Computed values

## Ga2AlB2P5 [R3m], (11-20) surface, 7.2 Å film
HSE results
computed smallest direct gap: 1.855 eV

## gallium arsenide (GaAs), (110) surface plane, 12.2 Å film
HSE06@PBE results
computed smallest direct gap: 1.407 eV
expt.: bulk GaAs (sphalerite, F-43m): band gap 1.43 eV (at Γ)

## lithium magnesium nitride (LiMgN), slab cut parallel to the (101) plane, about 12 Å thick
rev-vdW-DF2 results
computed smallest direct gap: 1.177 eV

## orthorhombic gallium aluminum arsenide (GaAl$_4$As$_5$) [Imm2, No. 44], (100) surface plane, 4.1 Å film
HSE06@PBE results
computed smallest direct gap: 2.565 eV

## rutile (TiO$_2$), (001) surface plane, 7.4 Å film
HSEsol results
computed smallest direct gap: 3.073 eV
expt.: bulk TiO2 (rutile, P42/mnm): smallest direct gap 3.2 eV

## BN [F-43m]
RPBE results
computed smallest direct gap: 8.929 eV
expt.: BN (hexagonal (layered), P63/mmc): smallest direct gap 6.42 eV (film, 300 K, photocurrent excitation spectroscopy)

## wurtzite AlP(10$\bar{1}$0) [P6$_3$mc, No. 186], 16.7 Å film
GGA-PBEsol results
computed smallest direct gap: 1.816 eV
expt.: bulk AlP (F-43m): smallest direct gap 3.62 eV

## orthorhombic SiCO$_4$(110) [C222$_1$, No. 20], 4.5 Å film
HSE results
computed smallest direct gap: 8.464 eV